{"compound": "Ag1 F1 Hg4 O4", "space_group": "C2/c, no. 15", "method": "r²SCAN+rVV10", "density [g/cm³]": 10.53, "cohesive energy [eV/atom]": 2.43}
{"compound": "zinc-blende silver iodide", "method": "HSE06", "computed least direct gap [eV]": 2.50, "observed": "band gap 2.82 eV (sphalerite, 300 K, direct)"}
{"compound": "Ce1 Pt1 Si1", "space_group": "I41md, no. 109", "method": "r2SCAN", "energy of formation [eV per atom]": -1.21}
{"compound": "1:2 ordered perovskite barium calcium niobate", "method": "derived from the RPA on formation and cohesion (on PBEsol's orbitals)", "formation energy per O atom by the RPA [eV]": -5.29}
{"compound": "zirconium dioxide", "space_group": "Cmcm, no. 63", "method": "PBE", "computed band gap [eV]": 4.32, "observed": "ZrO2 (phase not stated): band gap 5.8 eV"}
{"compound": "CsTaB2O6", "space_group": "Pmn21", "method": "r2SCAN", "volume [Å³ per atom]": 14.6, "observed": "volume 14.41 Å³/atom (diffraction)"}
{"compound": "Ca2CdSnS4", "space_group": "I4/mmm", "method": "vdW-DF-cx", "computed band gap [eV]": 0.00}
{"compound": "Li5Co2MnO8", "space_group": "P-1", "method": "r²SCAN+U", "largest atomic moment [μB]": 2.50, "magnetisation [T]": 0.00}